Within vdW-DF-cx, a (10-11) slab of La2Y3 (No. 166) (9.3 Å film) is found to have a work function of 3.1 eV.

Within HISS, the (11-20) surface of Pd2Cu7 (P-31m) (9.0 Å film) is found to have a calculated bandgap energy of 0.0 eV.

The (001) surface of BaMoO4 (P21/m) (22.4 Å film) was studied in HISS+SOC, where its electron affinity (EA) equals 0.9 eV.

Within PET-OMat-S (machine-learned potential), Pt16BiSb (No. 12) is found to have a polycrystalline shear modulus in the Voigt-Reuss-Hill approximation of 21.79 GPa, a VRH Young's modulus of 63.15 GPa, a maximum zone-centre vibrational frequency of the computational cell of 170.1 1/cm, an enthalpy of mixing ΔH_mix from the I4/mmm end members Pt8Sb and Pt8Bi of 1.108 meV/atom, a ν (Hill average) of 0.449 and a polycrystalline P-wave velocity of 3.474 km s⁻¹.

Within HSE, In substituting for Ge (site 3 of 3) in Ge5Si3 (P-4m2) (1 in 20) (remark: doubtful: it includes the strain energy of another functional's geometry) is found to have a substitutional energy of 1.0 eV.

Mg5S4Te (I4/m) was studied in HSE, where its crystallographic density Dx equals 3.264 g/cm^3, its mean nearest-neighbour distance equals 2.538 angstrom, its lattice parameter a equals 8.440 angstrom, its unit-cell edge length c equals 5.391 angstrom and its average distance d_avg from S to the 6 nearest atoms equals 2.651 angstrom.

A (110) slab of CaIrO3-type magnesium metagermanate (10.8 Å film) was studied in r2SCAN+rVV10, where its ionisation energy equals 6.5 eV.

The point defect Cu_Ti in rock-salt titanium carbide (1 in 16) was studied in r²SCAN, where its lattice parameter a equals 4.325 angstrom, its mean distance between the dopant and its 6 nearest neighbours equals 2.195 angstrom and its volume change per atom equals -0.185 %.

Within GGA-PBEsol, a (110) slab of Ir2CoPt (No. 99) (7.6 Å film) is found to have a surface formation energy of 3.0 J/m².

Zn substituting for Pd (next to 2 Mg, 4 Mn and 6 Pd) in MgMn2Pd5 (C2/m) (1 in 20) was studied in HSE, where its electronic density of states near the Fermi level (within about 0.4 eV) equals 0.261 states/eV per atom, its total spin moment ms of the cell equals 0.086 μ_B and its maximum spin magnetic moment on a single atom equals 4.434 μ_B.

A (110)-oriented film of TaNiGa (about 12 Å thick, with In for the outermost Ga) was studied in HISS+SOC, where its work function equals 4.2 eV.

The point defect S_Li^0 (site 2 of 2) in LiMoS2 (No. 2) (32-atom cell) was studied in r²SCAN, where its mean radial displacement of the defect's first coordination shell (positive outward) equals 0.087 angstrom and its maximum atomic displacement in the host lattice equals 0.500 angstrom.

Within r²SCAN, a (11-20) slab of SrPdP (No. 187) (8.2 Å film) is found to have a mean nearest-neighbour distance of 2.593 angstrom, a z_max − z_min of the slab's atomic positions of 6.190 angstrom and a minimum distance between any two atoms of 2.307 angstrom.

Cu2Ag3PdSn2 (No. 6) was studied in r2SCAN+rVV10, where its electronic density of states near the Fermi level (within about 0.4 eV) equals 0.310 states/eV per atom.

Cd2SiF8 (No. 12) was studied in PET-MAD-S 1.6+D3(BJ) (machine-learned potential), where its Debye temperature from elastic wave velocities equals 282.2 K.

The point defect Se_As in Al3N2As (No. 119) (under -0.75% of biaxial strain in the (001) plane (on the ordered crystal's own axes), 11.1% Se) was studied in HISS, where its electronic density of states near the Fermi level (within about 0.4 eV) equals 0.072 states/eV per atom.

Within HSE, Rb3K3Cd6As5P (No. 157) is found to have a volume per atom of 31 Å3/atom.

Within HSE, CoAg3Zn4 (P4/mmm) is found to have a calculated bandgap energy of 0.0 eV.

A (110)-oriented film of Zr5In3 (about 8 Å thick ({101} on the underlying tetragonal axes), with Ga for the outermost In) was studied in r²SCAN, where its work function equals 4.0 eV.

Within HSE, neutral antisite vanadium on the Sc sublattice in scandium vanadate (No. 13) (48-atom cell) is found to have a calculated width of the largest electronic gap close to EF of 2.302 eV, a calculated electronic gap between occupied and empty levels of 2.302 eV, a total spin moment ms of the cell of 2 μ_B and a maximum spin magnetic moment on a single atom of 1.603 μ_B. When undoped ScVO4 (I41/amd) is measured, the optical gap is 3.49 eV (77 K, lowest band of the luminescence excitation spectrum).

Within WC, a (100) slab of ScPt2Zn (No. 119) (7.6 Å film) is found to have an electronic density of states near the Fermi level (within about 0.2 eV) of 0.547 states/eV per atom.

D03 trimanganese silicide was studied in MS0, where its electronic density of states near the Fermi level (within about 0.4 eV) equals 0.466 states/eV per atom, its spin polarization P close to the Fermi level equals -86.05 % and its maximum spin magnetic moment on a single atom equals 1.062 μ_B. Measurements on it find an ordered moment of 1.7 μB (DO3, for Mn, B site, neutron diffraction).

Within r2SCAN+D3(BJ), a two-dimensional crystal of ZrS2I2 (No. 2) (1 layer) is found to have a calculated bandgap energy of 1.8 eV.

Within GGA-PBEsol, BaAg2Bi2 (No. 11) is found to have a Debye temperature from elastic wave velocities of 156.5 K.